PET-OMat-S (machine-learned potential) predicts that Mg2YPt2 (I4/mmm) has a volume of 20.2 Å³ per atom.

PET-OMat-S (machine-learned potential) gives B5P2AsBi2 (C2) (at 10 GPa) a volume of 14.2 Å³ per atom.

HISS predicts that MoCdInF6 (P312) has a volume of 18.9 Å³ per atom.

PET-OMat-S (machine-learned potential) predicts that Sn4SSeTe2 (R-3m) (at 1.5 GPa) has a volume of 28.5 Å³ per atom.

HSE06 predicts that the cobalt nickel boride CoNiB2 (Amm2) has a volume of 7.6 Å³ per atom.

PBEsol predicts that the Y-Zn-Sn compound YZnSn2 (P4/nmm) has a volume of 22.4 Å³ per atom.

HISS gives the zirconium gold carbide Zr2AuC (P63/mmc) a volume of 16.9 Å³ per atom.

HSE06 gives ZnPb3S3Se (R3m) a volume of 24.4 Å³ per atom.

r²SCAN gives stannite Cu2CdSnTe4 (+0.75% uniaxial strain along [100]) a volume of 30.3 Å³ per atom.

HSE06 predicts that the indium gallium phosphide In5Ga3P8 (R3m) has a volume of 23.7 Å³ per atom.

In experiments on unstrained NiTi (P21/m), the volume is 13.70 Å³/atom (diffraction). HSEsol predicts that B33 NiTi (Cmcm) (-1% biaxial strain in the (001) plane) has a volume of 12.9 Å³ per atom.

SevenNet-l3i5 (machine-learned potential) gives the gold copper gallium selenide AuCuGa2Se4 (I-4) a volume of 24.1 Å³ per atom.